Computed values

Sb2Te3 [C2/m, No. 12] | r2SCAN+rVV10 | E_f -0.09 eV per atom [expt.: Sb2Te3 (R-3m): formation enthalpy -59.05 kJ/mol, or -0.1224 eV/atom (powder, 298 K, EMF with glycerol electrolyte)]
CsKCl2O8 [P21/m, No. 11] | DFT (r2SCAN) | E_f -0.71 eV per atom
AuMo7Se16 [P1] | r2SCAN+rVV10 | E_f -0.53 eV per atom
Ni2VTe3 [P63/mmc] | DFT (r2SCAN) | E_f -0.25 eV per atom
ReZr3Ba2F20 [P1, No. 1] | DFT (r2SCAN) | E_f -3.75 eV per atom
Pt3Tb2Ge5 [Cmc21, No. 36] | r2SCAN+rVV10 | E_f -0.84 eV per atom
AlMg2CuSe4 [I-4, No. 82] | r2SCAN+rVV10 | E_f -1.08 eV per atom
InRh3Ca2 [R-3m, No. 166] | DFT (r2SCAN) | E_f -0.52 eV per atom
TlLi3Cl6 [C2/m, No. 12] | DFT (r2SCAN) | E_f -1.58 eV per atom
ZnInAlO4 [Cmcm] | DFT (r2SCAN) | E_f -2.25 eV per atom
ThRb4O4 [C2/m, No. 12] | DFT (r2SCAN) | E_f -2.17 eV per atom
Zr5Se8 [C2/m, No. 12] | DFT (r2SCAN) | E_f -1.58 eV per atom